First-principles data

rock-salt HfC in Fm-3m, +2% biaxial strain in the (111) plane by DFT (r2SCAN) -> unit-cell parameter a 4.688 Å, density 12.29 g/cm3, average nearest-neighbor distance 2.344 Å, shortest C nearest-neighbour distance 2.344 Å, maximum first-shell C–neighbour separation r_max 2.344 Å, (111) out-of-plane strain -0.929 %; vs experiment: unstrained HfC (Fm-3m): a = 4.638 Å; unstrained HfC (rock salt, Fm-3m): density 12.67 g/cm³ (theoretical density)
Mg₂GeSe₄ in Fd3̄m, at 4.5 GPa by DFT (r2SCAN) -> unit-cell parameter a 10.66 Å, density 4.794 g/cm3, average nearest-neighbor distance 2.441 Å, shortest Ge nearest-neighbour distance 2.364 Å, maximum first-shell Ge–neighbour separation r_max 2.364 Å, relative volume variation -6.176 %
NaYO₂ in P6₃/mmc, under uniaxial strain of -2% in the [112̄0] direction by DFT (r2SCAN) -> unit-cell parameter a 3.389 Å, lattice parameter c 11.29 Å, density 4.314 g/cm3, average nearest-neighbor distance 2.332 Å, shortest O nearest-neighbour distance 2.270 Å, maximum first-shell O–neighbour separation r_max 2.591 Å
ordered PbSe₀.₅Te₀.₅ in Pmm2, under uniaxial strain of +0.8% in the [010] direction by hybrid DFT (HSE06) -> unit-cell parameter a 4.477 Å, b 6.408 Å, lattice parameter c 4.576 Å, density 7.854 g/cm3, average nearest-neighbor distance 3.059 Å, shortest Pb nearest-neighbour distance 2.963 Å
CsRbAu2Te2Se4 in C2, +1% uniaxial strain along [100] by DFT (r2SCAN) -> unit-cell parameter a 6.977 Å, b 12.87 Å, lattice parameter c 7.868 Å, density 5.716 g/cm3, average nearest-neighbor distance 2.685 Å, shortest Rb nearest-neighbour distance 3.536 Å
Ba₂SrAs₂ in P3̄m1 by DFT (r2SCAN) -> unit-cell parameter a 5.460 Å, lattice parameter c 7.090 Å, density 4.647 g/cm3, average nearest-neighbor distance 3.277 Å
TiRuIrAl in F4̄3m by hybrid DFT (HSE06) -> unit-cell parameter a 6.037 Å, density 11.11 g/cm3, average nearest-neighbor distance 2.614 Å
BaAg₂Ge₂ in I4/mmm by DFT (PBEsol) -> unit-cell parameter a 4.569 Å, lattice parameter c 10.59 Å, density 7.486 g/cm3, average nearest-neighbor distance 2.772 Å; vs experiment: a = 4.58, c = 10.69 Å (diffraction)